* ordered W0.5Mo0.5Te2 [Cm, #8]: PBE+D3(BJ) lattice parameter along the a axis 13.86 Å, lattice parameter b 3.508 Å, c-axis lattice parameter 6.077 Å, mass per unit volume 8.977 g cm⁻³, mean nearest-neighbour (NN) spacing 2.718 Å, β angle of the conventional unit cell 98.42 degrees
* ordered Sn0.0625Ge0.1875Si0.75 [R3m, #160], -1.5% biaxial strain in the (0001) plane: DFT (r2SCAN) lattice parameter along the a axis 3.863 Å, c-axis lattice parameter 77.50 Å, mass per unit volume 3.351 g cm⁻³, mean nearest-neighbour (NN) spacing 2.366 Å, shortest center-to-vertex distance in the Ge coordination polyhedron 2.377 Å, longest Ge–X distance (X = first-shell neighbor) 2.406 Å
* Ca5Ga2As6 [Pbam], at 0.5 GPa: DFT (r2SCAN) lattice parameter along the a axis 11.36 Å, lattice parameter b 13.13 Å, c-axis lattice parameter 4.142 Å, mass per unit volume 4.244 g cm⁻³, mean nearest-neighbour (NN) spacing 2.681 Å, shortest center-to-vertex distance in the Ga coordination polyhedron 2.468 Å [lab value: Ca5Ga2As6 (Pbam): a = 11.357, b = 13.224, c = 4.138 Å (diffraction, on the paper's own axes); Ca5Ga2As6 (orthorhombic, Pbam) at ambient pressure: density = 4.11 g/cm³ (directly measured)]
* HfNb3O8 [Cmmm, #65], +0.8% uniaxial strain along [100]: DFT (PBEsol) lattice parameter along the a axis 6.880 Å, lattice parameter b 6.911 Å, c-axis lattice parameter 6.015 Å, mass per unit volume 6.795 g cm⁻³, mean nearest-neighbour (NN) spacing 2.037 Å, longest Nb–X distance (X = first-shell neighbor) 2.062 Å
* TaNb3V2C3 [Cm, #8]: DFT (PBEsol) lattice parameter along the a axis 10.72 Å, lattice parameter b 3.062 Å, c-axis lattice parameter 7.240 Å, mass per unit volume 8.648 g cm⁻³, mean nearest-neighbour (NN) spacing 2.084 Å, β angle of the conventional unit cell 105.0 degrees
* Gd3Co2Ni7 [R-3m]: PBE+U lattice parameter along the a axis 4.988 Å, c-axis lattice parameter 24.55 Å
* TaNbW2S8 [P1, #1], -2% biaxial strain in the (100) plane: r2SCAN+D3(BJ) lattice parameter along the a axis 3.186 Å, lattice parameter b 5.533 Å, c-axis lattice parameter 12.67 Å, mass per unit volume 6.893 g cm⁻³, mean nearest-neighbour (NN) spacing 2.406 Å, shortest center-to-vertex distance in the Ta coordination polyhedron 2.425 Å
* Mg2CdZn5O8 [Cm, #8], +1% biaxial strain in the (001) plane: DFT (r2SCAN) lattice parameter along the a axis 22.05 Å, lattice parameter b 3.319 Å, c-axis lattice parameter 5.655 Å, mass per unit volume 5.126 g cm⁻³, mean nearest-neighbour (NN) spacing 1.987 Å, shortest center-to-vertex distance in the O coordination polyhedron 1.940 Å
* RhPtAl2 [P4/mmm, #123], -0.75% biaxial strain in the (001) plane: DFT (PBEsol) lattice parameter along the a axis 3.066 Å, c-axis lattice parameter 5.790 Å, mass per unit volume 10.73 g cm⁻³, mean nearest-neighbour (NN) spacing 2.597 Å, shortest center-to-vertex distance in the Pt coordination polyhedron 2.629 Å, longest Pt–X distance (X = first-shell neighbor) 3.066 Å
* ScInCd2Al2O8 [Pm, #6]: DFT (PBE) lattice parameter along the a axis 5.798 Å, lattice parameter b 3.335 Å, c-axis lattice parameter 9.197 Å, mass per unit volume 5.418 g cm⁻³, mean nearest-neighbour (NN) spacing 2.002 Å, β angle of the conventional unit cell 102.4 degrees
* CoNi3Ge2Si2 [Pm]: DFT (PBEsol) lattice parameter along the a axis 5.292 Å, lattice parameter b 3.271 Å, c-axis lattice parameter 5.727 Å, mass per unit volume 7.310 g cm⁻³, mean nearest-neighbour (NN) spacing 2.292 Å, β angle of the conventional unit cell 90.04 degrees
* ordered Hf0.5Ti0.5O2 [P4/nbm, #125], -1.6% biaxial strain in the (001) plane: DFT (PBEsol) lattice parameter along the a axis 4.947 Å, c-axis lattice parameter 4.898 Å, mass per unit volume 8.044 g cm⁻³, mean nearest-neighbour (NN) spacing 1.912 Å, shortest center-to-vertex distance in the Ti coordination polyhedron 1.863 Å, longest Ti–X distance (X = first-shell neighbor) 1.863 Å [lab value: unstrained Hf0.5Ti0.5O2 (Pbcn): density = 7.21 g/cm³]
* Ge2Si3C5 [R3m]: rev-vdW-DF2 lattice parameter along the a axis 2.991 Å, c-axis lattice parameter 46.53 Å, mass per unit volume 4.002 g cm⁻³, mean nearest-neighbour (NN) spacing 1.815 Å
* InGa2Sb3 [P3m1, #156]: DFT (r2SCAN) lattice parameter along the a axis 4.422 Å, c-axis lattice parameter 21.95 Å, mass per unit volume 5.535 g cm⁻³, mean nearest-neighbour (NN) spacing 2.691 Å
* Zr2Ta5C7 [C2/m], +1.6% uniaxial strain along [001]: DFT (PBEsol) lattice parameter along the a axis 10.51 Å, lattice parameter b 3.173 Å, c-axis lattice parameter 9.689 Å, mass per unit volume 12.10 g cm⁻³, mean nearest-neighbour (NN) spacing 2.229 Å, shortest center-to-vertex distance in the Zr coordination polyhedron 2.289 Å
* AgNi2Al [F-43m], at 3 GPa: DFT (PBEsol) lattice parameter along the a axis 5.846 Å, mass per unit volume 8.386 g cm⁻³, mean nearest-neighbour (NN) spacing 2.531 Å, shortest center-to-vertex distance in the Ni coordination polyhedron 2.531 Å, longest Ni–X distance (X = first-shell neighbor) 2.531 Å, volume strain ε_V -1.681 %
* KCuVN2 [P-4m2, #115], -1% uniaxial strain along [110]: DFT (PBEsol) lattice parameter along the a axis 3.473 Å, c-axis lattice parameter 6.158 Å, mass per unit volume 4.060 g cm⁻³, mean nearest-neighbour (NN) spacing 2.129 Å, shortest center-to-vertex distance in the V coordination polyhedron 1.972 Å, longest V–X distance (X = first-shell neighbor) 1.972 Å
* γ-TaNO, +1.6% biaxial strain in the (001) plane: DFT (r2SCAN) lattice parameter along the a axis 13.30 Å, lattice parameter b 3.926 Å, c-axis lattice parameter 6.688 Å, mass per unit volume 8.443 g cm⁻³, mean nearest-neighbour (NN) spacing 1.959 Å, shortest center-to-vertex distance in the O coordination polyhedron 1.916 Å [lab value: TaNO (C2/m): a = 12.931, b = 3.874, c = 6.698 Å (powder X-ray diffraction, on the paper's own axes)]
* Gd5Cd2Sb6 [Pbam]: PBE+U lattice parameter along the a axis 11.57 Å, lattice parameter b 14.92 Å, c-axis lattice parameter 4.398 Å
* ScCuOTe [Pmm2, #25], +3% biaxial strain in the (001) plane: DFT (PBEsol) lattice parameter along the a axis 3.973 Å, lattice parameter b 4.192 Å, c-axis lattice parameter 4.382 Å, mass per unit volume 5.735 g cm⁻³, mean nearest-neighbour (NN) spacing 2.224 Å, shortest center-to-vertex distance in the Te coordination polyhedron 2.566 Å
* Ga3PAsSb [Cm]: DFT (PBE) lattice parameter along the a axis 13.63 Å, lattice parameter b 4.114 Å, c-axis lattice parameter 5.813 Å, mass per unit volume 4.920 g cm⁻³, mean nearest-neighbour (NN) spacing 2.456 Å, β angle of the conventional unit cell 115.2 degrees
* ordered Fe3Ge0.5Si0.5 [P4/mmm, #123], -2% biaxial strain in the (001) plane: DFT (PBE) lattice parameter along the a axis 3.545 Å, c-axis lattice parameter 7.413 Å, mass per unit volume 7.767 g cm⁻³, mean nearest-neighbour (NN) spacing 2.507 Å, shortest center-to-vertex distance in the Fe coordination polyhedron 2.507 Å, longest Fe–X distance (X = first-shell neighbor) 2.589 Å
* CdHgSSe [P3m1, #156], -0.75% uniaxial strain along [11-20]: DFT (PBE) lattice parameter along the a axis 4.317 Å, c-axis lattice parameter 7.066 Å, mass per unit volume 6.208 g cm⁻³, mean nearest-neighbour (NN) spacing 2.619 Å, shortest center-to-vertex distance in the Se coordination polyhedron 2.681 Å, longest Se–X distance (X = first-shell neighbor) 2.702 Å
* ordered Hf0.25Ti0.75Si [Pmmm, #47]: DFT (r2SCAN) lattice parameter along the a axis 3.694 Å, lattice parameter b 3.832 Å, c-axis lattice parameter 8.570 Å, mass per unit volume 5.946 g cm⁻³, mean nearest-neighbour (NN) spacing 2.661 Å, shortest center-to-vertex distance in the Hf coordination polyhedron 2.661 Å
* CdCl2, sheet: DFT (r2SCAN) lattice parameter along the a axis 3.857 Å, mean nearest-neighbour (NN) spacing 2.652 Å, out-of-plane distance between the outermost atoms 2.880 Å
* Mo4AlS8 [F-43m]: DFT (PBEsol) lattice parameter along the a axis 9.662 Å, mass per unit volume 4.913 g cm⁻³, mean nearest-neighbour (NN) spacing 2.310 Å, shortest center-to-vertex distance in the Al coordination polyhedron 2.268 Å, longest Al–X distance (X = first-shell neighbor) 2.268 Å [lab value: a = 9.729 Å (300 K, X-ray powder diffraction)]
* Ga2AlN3 [P-3m1, #164], at 8 GPa: DFT (PBE) lattice parameter along the a axis 2.941 Å, c-axis lattice parameter 7.211 Å, mass per unit volume 6.407 g cm⁻³, mean nearest-neighbour (NN) spacing 2.068 Å
* GST124 [I-4m2, #119]: DFT (PBE) lattice parameter along the a axis 6.102 Å, c-axis lattice parameter 12.10 Å, mass per unit volume 6.095 g cm⁻³, mean nearest-neighbour (NN) spacing 3.021 Å [lab value: GeSb2Te4 (stable, layered, R-3m): density = 6.467 g/cm³ (calculated from lattice parameters)]
* YAgTe2 [P-421m, #113]: DFT (PBEsol) lattice parameter along the a axis 6.923 Å, c-axis lattice parameter 4.702 Å, mass per unit volume 6.660 g cm⁻³, mean nearest-neighbour (NN) spacing 2.887 Å, shortest center-to-vertex distance in the Y coordination polyhedron 2.966 Å, longest Y–X distance (X = first-shell neighbor) 3.142 Å [lab value: a = 7.149, c = 4.593 Å (low-temperature tetragonal, powder XRD), density = 6.45 g/cm³ (tetragonal, AgGdTe2 type, X-ray)]
* TiMoN2 [P-6m2, #187]: DFT (PBEsol) lattice parameter along the a axis 2.839 Å, c-axis lattice parameter 5.529 Å, mass per unit volume 7.391 g cm⁻³, mean nearest-neighbour (NN) spacing 2.135 Å, shortest center-to-vertex distance in the Ti coordination polyhedron 2.163 Å, longest Ti–X distance (X = first-shell neighbor) 2.163 Å
* ordered GeSe0.5Te0.5 [Cm, #8], Cm order with 39% unlike pairs: DFT (r2SCAN) lattice parameter along the a axis 13.74 Å, lattice parameter b 4.062 Å, c-axis lattice parameter 11.89 Å, mass per unit volume 5.634 g cm⁻³, mean nearest-neighbour (NN) spacing 2.688 Å, β angle of the conventional unit cell 110.3 degrees
* In4PAs2Sb [Cm, #8]: DFT (PBEsol) lattice parameter along the a axis 14.38 Å, lattice parameter b 4.332 Å, c-axis lattice parameter 7.511 Å, mass per unit volume 5.492 g cm⁻³, mean nearest-neighbour (NN) spacing 2.610 Å, β angle of the conventional unit cell 100.1 degrees